crystal; symmetry; case; functional; remark; formation energy [eV per atom]; measured
ordered Al0.5In0.5GaCuO4; Pm; -; DFT (PBE); -; -1.52; -
ordered In0.5Al0.5GaO3; R3; -; DFT (PBE); -; -1.99; -
ordered In0.5Ga0.5N; I-42d; -; DFT (PBEsol); doubtful: it includes the strain energy of another functional's geometry; -0.41; -
NbW3S4Se4; Cm; -; PET-OMAD-S (machine-learned potential); doubtful: it includes the strain energy of another functional's geometry; -0.83; -
LiSbS2; P21/m; -; PW91; -; -0.68; -
In2GaAsSb2; P3m1; -; DFT (r2SCAN); -; -0.26; -
TaMoS4; Cm; sheet, 1 layer; PET-MAD-S 1.6 (machine-learned potential); doubtful: it includes the strain energy of another functional's geometry; -1.10; -
ordered GaTe0.5Se0.5; R3m; -; DFT (r2SCAN); doubtful: it includes the strain energy of another functional's geometry; -0.54; -
SnSSe; C2/m; sheet, 1 layer; PET-MAD-S 1.6+D3(BJ) (machine-learned potential); -; -0.44; -
NbWMo2Ge4Si4; P1; -; DFT (PBE); -; -0.26; -
Ta3ZrNb2N3; Cm; -; DFT (PBEsol); -; -1.16; -
TiSi; Cmmm; -; SCAN; doubtful: it includes the strain energy of another functional's geometry; -0.52; TiSi (Pnma): formation enthalpy = -39.2 kcal/mol (298 K)
WTiTe2Se2; -; two-dimensional crystal; DFT (r2SCAN); doubtful: it includes the strain energy of another functional's geometry; -0.56; -
InAlS3; R3c; -; DFT (PBEsol); -; -0.81; -
sodium bismuth disulfide; Fdd2; -; PBE+D3(BJ); -; -0.87; -
HfNi3; R-3m; -; DFT (r2SCAN); -; -0.50; HfNi3 (P63/mmc): formation enthalpy = -200 kJ/mol, or -0.52 eV per atom
ordered BaZr0.5Ti0.5O3; P4/mmm; -; DFT (r2SCAN); doubtful: it includes the strain energy of another functional's geometry; -3.50; -
Sc3AlN4; P21/m; -; PET-MAD-S 1.6 (machine-learned potential); -; -1.98; -
V2HfTa2C5; Immm; -; PET-OMAD-S (machine-learned potential); -; -0.66; -
ordered Sn0.5Ge0.5Se0.5S0.25Te0.25; Pm; -; rSCAN; doubtful: it includes the strain energy of another functional's geometry; -0.25; -
TiCrP; P-62m; -; DFT (PBEsol); -; -1.05; -
ordered Sc0.6In0.4N; Immm; -; DFT (PBEsol); -; -1.15; -
In8Al4P10SbAs; Cm; -; DFT (PBEsol); -; -0.28; -
Ca3La; Pm-3m; -; DFT (PBE); -; 0.11; -